Calculated properties

crystal & symmetry & system & theory & remark & result & lab value \\
\hline
cubic Ta₃Fe & Pm3̄n & - & MACE-MPA-0 (machine-learned potential) & - & V/N 16.1 Å³/atom & - \\
alpha-GeTe & - & - & r2SCAN & - & unit cell dimension a 4.186 angstrom; lattice constant c 11.07 angstrom & a = 4.16, c = 10.677 Å (powder XRD) \\
rhombohedral Zn₃Ga₃Al & R3̄ & Heᵢ× center, 28-atom host supercell & PBEsol+D3(BJ) & - & density of states within about 0.4 eV of the Fermi energy 0.289 states/eV per atom & - \\
monoclinic Ca₃HfZr₂N₆ & C2/m & - & r2SCAN & - & V/N 13.2 Å³/atom & - \\
NaAgCdSe2 & P3m1 & (11-20) surface, 4.3 Å film & HSE06 & - & calculated smallest valence-to-conduction band gap at the same k-point 3.020 eV & - \\
Lu2Cu2In & P4/mbm & (100) surface, 10.9 Å film & PBEsol & - & surface energy σ 1.53 J/m² & - \\
CsCl-type RuSi & Pm3̄m & - & r2SCAN+rVV10 & - & density of states within about 0.4 eV of the Fermi energy 0.146 states/eV per atom & - \\
monoclinic Y₂PdGa₂ & C2/m & Zn_{Ga} center (4-fold site), with 25% zinc & r2SCAN+SOC & - & density of states within about 0.4 eV of the Fermi energy 0.662 states/eV per atom & - \\
trigonal SrAgCu₂Sb₂ & P3̄m1 & (101̄0) surface plane, 7.6-Å-thick slab & r2SCAN & - & average nearest-neighbour interatomic distance 2.633 angstrom; film thickness (nucleus to nucleus) 7.191 angstrom; smallest interatomic separation 2.454 angstrom & - \\
tetragonal SrGa₆ & P4/mmm & Hᵢ× center, 28-atom supercell, Sr-rich conditions & BEEF-vdW & doubtful: it includes the strain energy of another functional's geometry & defect formation enthalpy ΔH_f 1.67 eV & - \\
ScPd₂Cu & - & (100)-oriented film, ~10 Å thick ({110} of the parent tetragonal lattice), outermost Cu replaced by Mn & PBEsol & - & work function Φ 4.08 eV & - \\
hexagonal Mg₃Ru₂Ga₃ & P6̄2m & - & SCAN & - & density of states within about 0.4 eV of the Fermi energy 0.458 states/eV per atom & - \\
tetragonal Ir₂Ni & I4/mmm & (001) surface plane, 5.4-Å-thick slab & vdW-DF3-opt1 & - & work function Φ 5.84 eV & - \\
wolframite-type MgMoO₄ & - & Ru_{Mg} center, 1/4 substitution & LAK & - & calculated largest eigenvalue gap in the neighborhood of the Fermi level 1.781 eV; calculated occupied-unoccupied gap 0.880 eV & undoped MgMoO4 (C2/m): band gap = 4.97 eV (single crystal, optical absorption edge) \\
monoclinic Ag₄Cd₂SiGeS₈ & Pm & - & PBEsol & - & ΔH_f -0.41 eV/atom & - \\
tetragonal W₂Mo & I4/mmm & - & PET-OMAD-S (machine-learned potential) & - & ΔH_f 0.00 eV/atom & - \\
orthorhombic TeO₂ & P2₁2₁2₁ & Ni_{Te} center, with 12.5% nickel & MS1 & - & calculated largest eigenvalue gap in the neighborhood of the Fermi level 1.794 eV; calculated occupied-unoccupied gap 1.794 eV & undoped TeO2 (α, P41212): optical gap = 3.75 eV \\
monoclinic Ge₇SbSi₁₆ & Pm & middle pair & PET-OMat-S (machine-learned potential) & - & pair interaction energy E_int (negative values indicate attraction) 0.297 eV & - \\
rhombohedral Y₆MoO₁₂ & R3̄ & Ti_{Y} center, 1/12 substitution & r2SCAN+D3(BJ) & - & energy of substitution 1.45 eV & - \\
rhombohedral Ti₃Nb₃Co₇ & R3m & Co_{Ti}× center (site 2 of 3), 52-atom cell, chemical potentials of the pure elements & r2SCAN & doubtful & defect formation enthalpy ΔH_f 0.57 eV & - \\
Ba2Cu3O5 & C2/m & Li substituting for Cu (4-fold site), 1 in 15 & r2SCAN & - & unit cell dimension a 5.482 angstrom; lattice constant b 18.37 angstrom; lattice constant c 3.767 angstrom; average bond length at the dopant site (4 nearest neighbors) 2.071 angstrom; volumetric strain based on volume per atom 0.006 % & - \\
hexagonal Pt₂Te & P6₃/mmc & (0001) surface plane, 13.0-Å-thick slab & mBEEF & - & work function Φ 5.06 eV & - \\
tetragonal TaIr₂Cu & I4/mmm & Pd_{Ir} center, 1/16 substitution & BLYP & doubtful: it includes the strain energy of another functional's geometry & energy of substitution 0.14 eV & - \\
tetragonal Ca₄Ir & I4₁/amd & - & vdW-DF3-opt2 & - & calculated bandgap energy 0.00 eV & - \\